DFT results

Compound & Symmetry & Case & Method & Remark & Theoretical E$_{gap}$ [eV] & experiment \\
\hline
orthorhombic Mo$_{3}$TaS$_{8}$ & No. 44 & under uniaxial strain of +0.5% in the [001] direction & GFN1-xTB (tight binding) & - & 0.00 & - \\
orthorhombic Ti$_{2}$SnSr$_{3}$O$_{9}$ & No. 65 & +2.4% (001) biaxial strain, out-of-plane dimension fixed & DFT (PBEsol) & - & 2.28 & - \\
B2 CsCl & - & - & DFT (PBE) & - & 5.26 & band gap 8.2 eV \\
orthorhombic ordered PbS$_{0.25}$Se$_{0.75}$ & No. 25 & initial symmetry Pmm2 & MS2 & - & 0.41 & - \\
Os4AlGaO8 & F-43m & on the lattice of Fe4AlGaO8 & DFT (PBEsol) & - & 0.00 & - \\
Zn2SSe & P-4m2 & - & HSE03 & - & 2.62 & - \\
monoclinic GeSi$_{2}$O$_{6}$ & No. 5 & - & GW (G0W0@PBE) & - & 7.83 & - \\
trigonal SiC$_{2}$ & No. 164 & +1% (0001) biaxial strain & PBEsol0 & - & 1.73 & - \\
GaLiTe$_{2}$ & - & nanosheet, lattice parameters set to InGaTe$_{2}$ values & PBE+SOC & - & 0.00 & - \\
trigonal Ga$_{2}$InN$_{3}$ & No. 156 & - & GLLB-SC & - & 1.01 & - \\
hexagonal Ga$_{2}$Sr & No. 191 & under uniaxial strain of +0.8% in the [1$\bar{1}$00] direction & r2SCAN meta-GGA & - & 0.00 & - \\
orthorhombic ordered Ge$_{0.25}$Si$_{0.75}$O$_{2}$ & No. 47 & - & HSE06 hybrid DFT & - & 6.01 & - \\
In2Ga2AlAs5 & Imm2 & +2.4% biaxial strain in the (001) plane & DFT (PBEsol) & doubtful: the gap is so narrow that the bands may be crossed or inverted & 0.09 & - \\
ZrCoAs & F-43m & - & TASK & - & 1.53 & - \\
cubic HfSrO$_{3}$ & - & at p = 3 GPa & DFT (PBEsol) & - & 3.73 & HfSrO3 (cubic perovskite, Pm-3m) at ambient pressure: band gap 6.1 eV \\
Li2Co3F8 & R-3m & at 2 GPa & rev-vdW-DF2 & doubtful: the run may have ended in a false, metastable or unconverged electronic or spin state & 0.00 & - \\
B3 BeS & - & uniaxial strain ∥ [001]: +1.5%, transverse dimensions constant & HSE06@PBE & - & 4.06 & unstrained BeS (F-43m): band gap 5.5 eV \\
cubic perovskite ZrBaO$_{3}$ & - & -0.75% (001) biaxial strain & GLLB-SC & - & 6.13 & unstrained ZrBaO3 (cubic perovskite, Pm-3m): band gap 5.3 eV \\
tetragonal Nb$_{2}$ZrPb$_{3}$O$_{9}$ & No. 123 & - & LAK & - & 0.00 & - \\
orthorhombic TiSiO$_{4}$ & No. 65 & - & DFT (PBE) & - & 1.07 & - \\
monoclinic ordered W$_{0.5}$Mo$_{0.5}$S$_{2}$ & No. 6 & -0.5% (001) biaxial strain & PBE+D3(BJ) & - & 0.85 & unstrained W0.5Mo0.5S2 (alloy, P63/mmc): band gap 1.4 eV (photoluminescence at ambient conditions) \\
hexagonal AlB$_{2}$ & No. 191 & -3% (0001) biaxial strain & DFT (PBEsol) & - & 0.00 & - \\
orthorhombic TiZrSrBaO$_{6}$ & No. 47 & under uniaxial strain of -2.4% in the [010] direction & HSE06 hybrid DFT & - & 3.66 & - \\
rhombohedral HTaO$_{3}$ & No. 167 & at p = 4 GPa & HSE03 & - & 3.62 & HTaO3 (phase not stated): optical gap 4.7 eV (powder, described as N-doped, UV-vis diffuse reflectance) \\